* CuMnO$_{2}$ (P-1, No. 2), +1% axial strain in the [100] direction: MS2 magnetic moment 0.00 μB/atom
* MnPtZn2 (P4/mmm), at 2.5 GPa: BEEF-vdW magnetic moment 0.91 μB/atom
* VSn$_{2}$PtSe$_{8}$ (P3m1, No. 156), +1.6% [0001] uniaxial strain, lateral dimensions fixed: HSEsol magnetic moment 0.09 μB/atom
* CoPtPd$_{2}$ (Pmmm, No. 47): WC magnetic moment 0.76 μB/atom
* Ba$_{3}$NiO$_{4}$ (R-3c, No. 167), (0001)-plane biaxial strain: +0.5%: HSE06 magnetic moment 0.25 μB/atom
* CuFeBr$_{2}$I$_{2}$ (P1, No. 1): HSE06 magnetic moment 0.00 μB/atom
* Mn2Cl2BrI (Cm), spins up-up-down: LDA magnetic moment 0.56 μB/atom
* PuTl3 (Pm-3m): HSE06 magnetic moment 0.00 μB/atom
* CoNiV2Sb4 (P312): PBEsol (remark: doubtful: it relaxed to a cell whose proportions differ from the given one's by over 8%) magnetic moment 0.07 μB/atom
* pyrochlore Lu$_{2}$V$_{2}$O$_{7}$, alternating spin-up and spin-down (001) planes: vdW-DF magnetic moment 0.00 μB/atom; vs measured: Lu2V2O7 (Fd-3m): net moment = 0.176 μB/atom (at 5 K, by magnetisation measurements, on a polycrystal)
* TiV$_{3}$In$_{2}$Si$_{2}$ (P3m1, No. 156): MVS magnetic moment 0.16 μB/atom
* Pd$_{2}$Ni (Pnma, No. 62), alternating spin-up and spin-down (010) planes: PBEsol (remark: doubtful) magnetic moment 0.00 μB/atom
* Co$_{4}$RuAl$_{3}$ (P4mm, No. 99): AM05 magnetic moment 0.57 μB/atom
* Fe$_{7}$Cr$_{6}$ (R-3m, No. 166): PBEsol (remark: doubtful) magnetic moment 0.24 μB/atom
* RbCrTeO$_{6}$ (P312, No. 149), at a pressure of 5 GPa: mTASK magnetic moment 0.11 μB/atom
* FeMn2Pt3 (P3m1): r2SCAN (remark: not the ground state) magnetic moment 1.93 μB/atom
* Mn$_{3}$Co$_{2}$Pt$_{3}$Ni$_{4}$ (P2/m, No. 10), +1.12% [100]/[010] shear strain: PBEsol magnetic moment 1.27 μB/atom
* MnCo2Ge (Fm-3m), +1.6% biaxial strain in the (001) plane: r2SCAN magnetic moment 1.26 μB/atom; vs measured: MnCo2Ge (Fm-3m): net moment = 1.25 μB/atom (at 5 K, by SQUID magnetometry, on a polycrystal)
* CrOCl, ultrathin sheet, uniaxial strain ε$_{yy}$ = +1%, y in-plane and ⊥ shortest lattice vector: r2SCAN magnetic moment 1.00 μB/atom
* NpRu$_{2}$Ge$_{2}$ (I4/mmm, No. 139): LDA magnetic moment 0.71 μB/atom
* MnCuZn$_{6}$ (Fm-3m, No. 225): MS-B86bl (remark: not the ground state) magnetic moment 0.35 μB/atom
* Mn$_{2}$CoS$_{2}$O$_{4}$ (Cm, No. 8), +1.6% [010] uniaxial strain, lateral dimensions fixed: rVV10 magnetic moment 0.56 μB/atom
* Pr$_{2}$Fe$_{2}$O$_{3}$Se$_{2}$ (I4/mmm, No. 139), (001)-plane biaxial strain: +1.5%: LDA (VWN) magnetic moment 1.15 μB/atom
* Ba$_{2}$MnTeO$_{6}$ (P4/mmm, No. 123), P4/mmm atomic arrangement with 33% mixed pairs: PBEsol magnetic moment 0.35 μB/atom
* FeNi$_{5}$ (Cmmm, No. 65), +4.5% [001] uniaxial strain, lateral dimensions fixed: PBEsol magnetic moment 0.98 μB/atom
* Co$_{2}$GaGe (Fm-3m, No. 225): LDA magnetic moment 0.22 μB/atom
* SnReSe$_{4}$ (C2/m, No. 12): r2SCAN magnetic moment 0.42 μB/atom
* Rh$_{3}$Cu$_{2}$Ag$_{2}$ (I4mm, No. 107): r2SCAN+D3(BJ)-ATM magnetic moment 0.05 μB/atom
* Na$_{2}$Fe$_{2}$OSe$_{2}$ (I4/mmm, No. 139), 90-degree spiral spin configuration: PBEsol magnetic moment 0.00 μB/atom
* CrPt$_{9}$Au$_{2}$ (P4/mmm, No. 123): LDA magnetic moment 0.21 μB/atom
* CuCr$_{2}$Te$_{4}$ (Fd-3m, No. 227), moments aligned ↑↑↓↓: HSE12s magnetic moment 0.00 μB/atom; vs measured: CuCr2Te4 (Fd-3m): saturation moment per atom = 0.71 μB (approximate value)
* VPt2S6 (R-3), spins alternating (10-10) planes: r2SCAN magnetic moment 0.00 μB/atom